First-principles data

When a (110) film of TiAl (t<sub>film</sub> ≈ 8 Å, surface ∥ parent {100}_cubic) is calculated with DFT-PBE, the work function is 4.05 eV.

When a (001) film of InAs (approximately 14 Å thick) is calculated with MS2, the work function is 4.66 eV.

We ran DFT-r2SCAN on the (11-20) surface of NiAuCu2In2 in P3m1 (6.6 Å film) and found that its work function is 4.56 eV.

When the NiFe (100) surface in C2/m, #12 (t<sub>film</sub> = 8.1 Å) is calculated with DFT-PBEsol, the work function is 5.02 eV.

We ran DFT-PBEsol on the CuSe<sub>2</sub> (100) surface in Pnnm, #58 (t<sub>film</sub> = 12.4 Å) and found that its work function is 5.01 eV.

We ran DFT-PBEsol on the orthorhombic NiSi (001) surface in Pnma, #62 (t<sub>film</sub> = 13.8 Å) and found that its work function is 4.48 eV. When NiSi (Pnma) is measured, the work function is 4.82 eV.

When Sc<sub>Hf</sub> (next to 1 S and 5 Se) in a sheet of Hf<sub>2</sub>ZrS<sub>2</sub>Se<sub>4</sub> (sublattice concentration 1/6) is calculated with DFT-PBE, the work function is 6.13 eV.

When a (100) film of InBi (about 10 Å thick, with antimony in place of the outermost bismuth) is calculated with PBEsol+D3(BJ), the work function is 4.12 eV.

We ran DFT-r2SCAN on a sheet of Hf<sub>2</sub>TiSe<sub>3</sub>Te<sub>3</sub> in Cm, #8 (1-layer-thick film) and found that its work function is 4.95 eV.

When the (110) surface of NbP in I41md (5.9 Å film) is calculated with rev-vdW-DF2, the work function is 4.08 eV.

When the MoNiSi (110) surface in F-43m, #216 (t<sub>film</sub> = 3.9 Å) is calculated with DFT-PBEsol, the work function is 4.71 eV.

We ran DFT-r2SCAN on the body-centered cubic Mo (110) surface (t<sub>film</sub> = 4.5 Å) and found that its work function is 4.41 eV. Experiment gives the (110) surface of Mo (Im-3m) a work function of 4.95 eV ((110) face).